Task: estimate the PBEsol+D3(BJ) result for InTe (#194).
Answer: calculated Eg 0.17 eV
Experimentally, InTe (P63/mmc) has a band gap of 2.1 eV (film, 1 layer, scanning tunnelling spectroscopy).